I1 Lu1 O1 (space group P4/nmm)
functional: rVV10
isotropic shear modulus μ (Hill approximation): 24.27 GPa
aggregate Young's modulus Y (VRH): 60.72 GPa
elastic constant C11: 136.4 GPa
elastic constant C12: 33.41 GPa
elastic constant C13: 14.53 GPa

Al1 Co2 Fe1 (space group P4/mmm)
functional: MACE-MPA-0 (machine-learned potential)
isotropic shear modulus μ (Hill approximation): 97.16 GPa
aggregate Young's modulus Y (VRH): 249.0 GPa
elastic constant C11: 334.2 GPa
elastic constant C12: 90.38 GPa
elastic constant C13: 152.2 GPa
elastic constant C33: 251.0 GPa

Pd3InSn2 (space group P63/mmc)
functional: PET-OMAD-S (machine-learned potential)
isotropic shear modulus μ (Hill approximation): 37.68 GPa
aggregate Young's modulus Y (VRH): 101.5 GPa
maximum zone-centre vibrational frequency of the computational cell: 250.9 cm-1
relative energy taking the P6/mmm atomic ordering with 60% unlike-species pairs as zero: 38.24 meV/atom
VRH Poisson's ratio: 0.347
longitudinal wave speed cL in a polycrystal: 4.157 km s⁻¹

As4 Hf1 Pd4 Zr2 (space group Pm)
functional: PET-MAD-S 1.6 (machine-learned potential)
isotropic shear modulus μ (Hill approximation): 47.29 GPa
aggregate Young's modulus Y (VRH): 125.9 GPa
VRH Poisson's ratio: 0.331
longitudinal wave speed cL in a polycrystal: 4.559 km s⁻¹
polycrystalline transverse sound velocity: 2.290 km s⁻¹
elastic-constant Debye temperature TD: 290.8 K

Sn3ZnS4 (space group Pm-3m)
functional: PET-OMat-S (machine-learned potential)
isotropic shear modulus μ (Hill approximation): 25.93 GPa
aggregate Young's modulus Y (VRH): 67.38 GPa
elastic constant C11: 122.7 GPa
elastic constant C12: 22.63 GPa
elastic constant C44: 16.15 GPa
VRH Poisson's ratio: 0.299

RbNa2Bi (space group Fm-3m)
functional: MACE-MPA-0 (machine-learned potential)
isotropic shear modulus μ (Hill approximation): 7.68 GPa
aggregate Young's modulus Y (VRH): 19.37 GPa
elastic constant C11: 22.54 GPa
elastic constant C12: 8.92 GPa
elastic constant C44: 8.33 GPa
VRH Poisson's ratio: 0.260

BaPb5 (space group P6/mmm)
functional: MACE-MPA-0 (machine-learned potential)
isotropic shear modulus μ (Hill approximation): 11.35 GPa
aggregate Young's modulus Y (VRH): 30.11 GPa
elastic constant C11: 54.10 GPa
elastic constant C12: 38.71 GPa
elastic constant C13: 11.35 GPa
elastic constant C33: 41.50 GPa

HgSe (space group P63mc), on the lattice of HgS
functional: Stillinger-Weber (force field)
isotropic shear modulus μ (Hill approximation): 18.98 GPa
aggregate Young's modulus Y (VRH): 52.36 GPa
elastic constant C11: 98.94 GPa
elastic constant C12: 60.82 GPa
elastic constant C13: 57.01 GPa
elastic constant C33: 102.8 GPa
lab value: unstrained HgSe (F-43m): shear modulus 14.8 GPa (isotropic average of measured elastic constants)

BaSrHgSi (space group F-43m)
functional: PET-OMAD-S (machine-learned potential)
isotropic shear modulus μ (Hill approximation): 20.84 GPa
aggregate Young's modulus Y (VRH): 51.98 GPa
elastic constant C11: 60.81 GPa
elastic constant C12: 20.92 GPa
elastic constant C44: 21.46 GPa
VRH Poisson's ratio: 0.247

Cd1 Ga2 S2 Se2 (space group P1), same cell size and shape as MnGa2S2Se2
functional: GGA-PBEsol
isotropic shear modulus μ (Hill approximation): 23.21 GPa
aggregate Young's modulus Y (VRH): 60.01 GPa
VRH Poisson's ratio: 0.293
longitudinal wave speed cL in a polycrystal: 3.986 km s⁻¹
polycrystalline transverse sound velocity: 2.158 km s⁻¹

Co4Ga3Pb (space group R-3m)
functional: MACE-MPA-0 (machine-learned potential)
isotropic shear modulus μ (Hill approximation): 36.81 GPa
aggregate Young's modulus Y (VRH): 99.42 GPa
elastic constant C11: 230.5 GPa
elastic constant C12: 99.52 GPa
elastic constant C13: 88.43 GPa
elastic constant C33: 99.11 GPa

Ca1 Fe1 Pd1 Si2 (space group I-4m2)
functional: PET-OMat-S (machine-learned potential)
isotropic shear modulus μ (Hill approximation): 64.41 GPa
aggregate Young's modulus Y (VRH): 160.4 GPa
elastic constant C11: 181.2 GPa
elastic constant C12: 59.18 GPa
elastic constant C13: 71.45 GPa
elastic constant C33: 179.1 GPa

Ta2CuCo3Ni2 (space group Cmmm)
functional: MACE-MPA-0 (machine-learned potential)
isotropic shear modulus μ (Hill approximation): 111.0 GPa
aggregate Young's modulus Y (VRH): 287.2 GPa
VRH Poisson's ratio: 0.293
longitudinal wave speed cL in a polycrystal: 5.606 km s⁻¹
polycrystalline transverse sound velocity: 3.032 km s⁻¹
elastic-constant Debye temperature TD: 435.6 K

Mn1 Sb2 Tb1 (space group P4/nmm)
functional: PET-OMat-S (machine-learned potential)
isotropic shear modulus μ (Hill approximation): 35.92 GPa
aggregate Young's modulus Y (VRH): 86.93 GPa
VRH Poisson's ratio: 0.210
longitudinal wave speed cL in a polycrystal: 3.518 km s⁻¹
polycrystalline transverse sound velocity: 2.131 km s⁻¹
elastic-constant Debye temperature TD: 243.1 K

Al1 Pt5 (space group P4/mmm)
functional: PET-OMat-S (machine-learned potential)
isotropic shear modulus μ (Hill approximation): 65.37 GPa
aggregate Young's modulus Y (VRH): 178.5 GPa
elastic constant C11: 333.4 GPa
elastic constant C12: 135.4 GPa
elastic constant C13: 193.6 GPa
elastic constant C33: 274.4 GPa

Au1 C2 Cs1 (space group P42/mmc)
functional: PET-OMat-S+D3(BJ) (machine-learned potential)
isotropic shear modulus μ (Hill approximation): 11.65 GPa
aggregate Young's modulus Y (VRH): 30.41 GPa
elastic constant C11: 164.1 GPa
elastic constant C12: 3.54 GPa
elastic constant C13: 4.41 GPa
elastic constant C33: 11.99 GPa

Li1 O6 Pb2 Ru1 (space group R3)
functional: MACE-MPA-0 (machine-learned potential)
remark: doubtful: it relaxed to a cell whose proportions differ from the given one's by over 8%
isotropic shear modulus μ (Hill approximation): 25.23 GPa
aggregate Young's modulus Y (VRH): 62.02 GPa
elastic constant C11: 121.5 GPa
elastic constant C12: 51.83 GPa
elastic constant C13: 19.16 GPa
elastic constant C33: 27.13 GPa

Ge1 O3 Zn1 (space group R32), same cell size and shape as NiGeO3
functional: SevenNet-l3i5 (machine-learned potential)
isotropic shear modulus μ (Hill approximation): 69.04 GPa
aggregate Young's modulus Y (VRH): 187.0 GPa
elastic constant C11: 324.3 GPa
elastic constant C12: 202.4 GPa
elastic constant C13: 134.3 GPa
elastic constant C33: 339.1 GPa

Ir3 Pb7 (space group Im-3m)
functional: SevenNet-l3i5 (machine-learned potential)
isotropic shear modulus μ (Hill approximation): 16.53 GPa
aggregate Young's modulus Y (VRH): 46.25 GPa
elastic constant C11: 98.87 GPa
elastic constant C12: 64.73 GPa
elastic constant C44: 16.18 GPa
VRH Poisson's ratio: 0.399

Ba4 Bi2 Mg1 N2 Sr1 (space group Cmmm)
functional: SevenNet-0 (machine-learned potential)
isotropic shear modulus μ (Hill approximation): 19.15 GPa
aggregate Young's modulus Y (VRH): 49.43 GPa
VRH Poisson's ratio: 0.291
longitudinal wave speed cL in a polycrystal: 3.349 km s⁻¹
polycrystalline transverse sound velocity: 1.819 km s⁻¹
elastic-constant Debye temperature TD: 190.8 K

Ir1 Mo4 (space group I4/m)
functional: PET-OMat-S (machine-learned potential)
isotropic shear modulus μ (Hill approximation): 78.27 GPa
aggregate Young's modulus Y (VRH): 213.1 GPa
elastic constant C11: 376.8 GPa
elastic constant C12: 161.0 GPa
elastic constant C13: 237.5 GPa
elastic constant C33: 280.8 GPa

PdCuAu6 (space group I4/mmm)
functional: PET-OMat-S (machine-learned potential)
isotropic shear modulus μ (Hill approximation): 17.75 GPa
aggregate Young's modulus Y (VRH): 51.08 GPa
elastic constant C11: 155.1 GPa
elastic constant C12: 126.5 GPa
elastic constant C13: 133.6 GPa
elastic constant C33: 148.3 GPa

RaO (space group F-43m)
functional: GGA-PBEsol
isotropic shear modulus μ (Hill approximation): 8.73 GPa
aggregate Young's modulus Y (VRH): 24.72 GPa
ΔE relative to the B1 phase: 53.38 meV/atom
VRH Poisson's ratio: 0.416
longitudinal wave speed cL in a polycrystal: 2.888 km s⁻¹

TiCo6Ge5 (space group Cmmm)
functional: SevenNet-l3i5 (machine-learned potential)
remark: doubtful: it relaxed to a cell whose proportions differ from the given one's by over 8%
isotropic shear modulus μ (Hill approximation): 36.55 GPa
aggregate Young's modulus Y (VRH): 103.2 GPa
VRH Poisson's ratio: 0.411
longitudinal wave speed cL in a polycrystal: 5.330 km s⁻¹
polycrystalline transverse sound velocity: 2.067 km s⁻¹
elastic-constant Debye temperature TD: 301.7 K

Bi3 Ga4 P1 (space group R3m)
functional: PET-MAD-S 1.6 (machine-learned potential)
isotropic shear modulus μ (Hill approximation): 27.48 GPa
aggregate Young's modulus Y (VRH): 69.09 GPa
elastic constant C11: 86.02 GPa
elastic constant C12: 29.85 GPa
elastic constant C13: 24.16 GPa
elastic constant C33: 98.82 GPa

Ca3 La1 Se4 (space group Cmmm)
functional: MACE-MPA-0 (machine-learned potential)
isotropic shear modulus μ (Hill approximation): 31.39 GPa
aggregate Young's modulus Y (VRH): 77.84 GPa
VRH Poisson's ratio: 0.240
longitudinal wave speed cL in a polycrystal: 4.544 km s⁻¹
polycrystalline transverse sound velocity: 2.658 km s⁻¹
elastic-constant Debye temperature TD: 293.0 K

Pt5Al7 (space group Amm2)
functional: EAM (force field)
isotropic shear modulus μ (Hill approximation): 48.75 GPa
aggregate Young's modulus Y (VRH): 132.8 GPa
VRH Poisson's ratio: 0.361
longitudinal wave speed cL in a polycrystal: 4.617 km s⁻¹
polycrystalline transverse sound velocity: 2.151 km s⁻¹
elastic-constant Debye temperature TD: 290.5 K

ZrGeO4 (space group P21/c)
functional: rigid-ion Morse (force field)
isotropic shear modulus μ (Hill approximation): 135.3 GPa
aggregate Young's modulus Y (VRH): 346.8 GPa
VRH Poisson's ratio: 0.281
longitudinal wave speed cL in a polycrystal: 8.816 km s⁻¹
polycrystalline transverse sound velocity: 4.861 km s⁻¹
elastic-constant Debye temperature TD: 724.9 K

Al1 Au1 Mg2 Te4 (space group I-42m), same cell size and shape as Mg2AgAlTe4
functional: r²SCAN
isotropic shear modulus μ (Hill approximation): 16.35 GPa
aggregate Young's modulus Y (VRH): 43.49 GPa
elastic constant C11: 57.02 GPa
elastic constant C12: 35.64 GPa
elastic constant C13: 35.72 GPa

Fe3 Ti5 (space group Cmmm)
functional: GGA-PBEsol
isotropic shear modulus μ (Hill approximation): 50.36 GPa
aggregate Young's modulus Y (VRH): 137.9 GPa
VRH Poisson's ratio: 0.369
longitudinal wave speed cL in a polycrystal: 6.166 km s⁻¹
polycrystalline transverse sound velocity: 2.812 km s⁻¹
elastic-constant Debye temperature TD: 398.7 K

Cu6 Ti1 Y2 (space group P6/mmm)
functional: PET-OMat-S (machine-learned potential)
isotropic shear modulus μ (Hill approximation): 21.16 GPa
aggregate Young's modulus Y (VRH): 58.58 GPa
elastic constant C11: 147.5 GPa
elastic constant C12: 108.3 GPa
elastic constant C13: 58.72 GPa
elastic constant C33: 83.36 GPa

Co2Ag3Al2 (space group C2/m)
functional: EAM (force field)
remark: doubtful: it relaxed to a cell whose proportions differ from the given one's by over 8%
isotropic shear modulus μ (Hill approximation): 43.84 GPa
aggregate Young's modulus Y (VRH): 118.1 GPa
VRH Poisson's ratio: 0.347
longitudinal wave speed cL in a polycrystal: 4.931 km s⁻¹
polycrystalline transverse sound velocity: 2.384 km s⁻¹
elastic-constant Debye temperature TD: 321.8 K